First-principles data

Compound, Symmetry, System, Method, Remark, Highest-frequency Γ mode without LO–TO splitting [cm⁻¹], experiment
fluorite-type CoSi₂, -, +1.5% biaxial strain parallel to (001), DFT-PBE, without LO-TO splitting, 341, -
BN, F-43m, -, DFT-PBEsol, without LO-TO splitting, 1049, "highest zone-centre phonon = 1056 cm⁻¹ (zinc blende (cubic), Raman scattering)"
cubic Li₂CuSb, "F4̄3m, #216", -1% biaxial strain parallel to (001), PET-MAD-S 1.6+D3(BJ) (machine-learned potential), without LO-TO splitting, 373, -
MoSe₂, -, "free-standing 2D crystal, uniaxially strained by -0.5% along a shortest lattice vector", DFT-PBEsol, without LO-TO splitting, 356, -
BiAs₃Se₂Te₄, -, free-standing 2D crystal, PET-MAD-S 1.6 (machine-learned potential), without LO-TO splitting, 221, -
cubic NbRu₂Ag, "Fm3̄m, #225", -, PET-MAD-S 1.6 (machine-learned potential), without LO-TO splitting, 212, -
tetragonal Mo₆PtAl, "P4̄m2, #115", -, SevenNet-0 (machine-learned potential), without LO-TO splitting, 278, -
In2Ga2SSe3, P3m1, -1% uniaxial strain along [11-20], PBE+D3(BJ), without LO-TO splitting, 294, -
rhombohedral MnGeO₃, "R3c, #161", -, rigid-ion Morse (force field), not the ground state; doubtful; without LO-TO splitting, 939, -
Cs2FCl, R-3m, "+2.4% biaxial strain in the (0001) plane, other dimensions held", DFT-PBEsol, without LO-TO splitting, 162, -
trigonal MgCd₃Se₂Te₂, "P3m1, #156", -, SevenNet-0 (machine-learned potential), without LO-TO splitting, 238, -
rhombohedral Cu₂SnGeO₆, "R3, #146", -, MACE-MPA-0 (machine-learned potential), without LO-TO splitting, 537, -
tetragonal HfO₂, "P4₂/nmc, #137", "-3.6% (100) biaxial strain, out-of-plane dimension fixed", DFT-PBEsol, without LO-TO splitting, 740, unstrained HfO2 (P21/c): highest zone-centre phonon = 773 cm⁻¹ (Raman scattering)
tetragonal Ga₃AsSb₂, "I4̄m2, #119", lattice parameters set to In₃AsSb₂ values, MACE-MPA-0 (machine-learned potential), without LO-TO splitting, 175, -
cubic MoC, -, -, PW91, without LO-TO splitting, 369, -
rock-salt ScBi, -, -, DFT-r2SCAN, without LO-TO splitting, 187, -
orthorhombic TiPd martensite, -, "+4.5% [010] uniaxial strain, lateral dimensions fixed", DFT-r2SCAN, without LO-TO splitting, 218, -
Ba2SbI, P4/mmm, -, DFT-PBE, without LO-TO splitting, 108, -
cubic Ba₂TiSnO₆, "Fm3̄m, #225", -1.2% biaxial strain parallel to (001), rigid-ion Morse (force field), without LO-TO splitting, 816, -
Ba2ScTaO6, P4/mmm, -, MACE-MPA-0 (machine-learned potential), without LO-TO splitting, 732, -
MoReS4, -, "sheet, +1% uniaxial strain along a shortest lattice vector", DFT-PBE, without LO-TO splitting, 410, -
rutile TiO₂, "P4₂/mnm, #136", +1% biaxial strain parallel to (001), MACE-MPA-0 (machine-learned potential), without LO-TO splitting, 742, "unstrained TiO2 (P42/mnm): highest zone-centre phonon = 828 cm⁻¹ (300 K, polarised Raman)"
rhombohedral Sb₂STe₂, "R3m, #160", at 3 gigapascals, PBE+D3(BJ), without LO-TO splitting, 218, -
cubic MnFeAgGe, "F4̄3m, #216", -, PET-OMat-S (machine-learned potential), without LO-TO splitting, 202, -
orthorhombic SiS₂, -, -, optB88-vdW, without LO-TO splitting, 595, "highest zone-centre phonon = 630 cm⁻¹ (bulk chain structure of edge-sharing tetrahedra, Raman)"
rock-salt ZrC, -, -, DFT-r2SCAN, without LO-TO splitting, 403, "zone-centre TO phonon = 13 THz (zone-centre optical mode, TO and LO not distinguished)"
sulvanite Cu₃NbSe₄, -, -, DFT-PBEsol, without LO-TO splitting, 316, -
trigonal TiSiC₂, "P3m1, #156", -1% biaxial strain parallel to (0001), DFT-PBE, without LO-TO splitting, 722, -
TiSnS3Se, P3m1, -, MACE-MPA-0+D3(BJ) (machine-learned potential), without LO-TO splitting, 354, -
Mo2Te3S, -, "sheet, +4.8% biaxial strain in its plane", DFT-r2SCAN, without LO-TO splitting, 354, -
SnGeSeTe, P4mm, -, PET-OMat-S (machine-learned potential), without LO-TO splitting, 172, -
trigonal ordered GaP₀.₅As₀.₅, "P3m1, #156", -, DFT-PBE, without LO-TO splitting, 353, -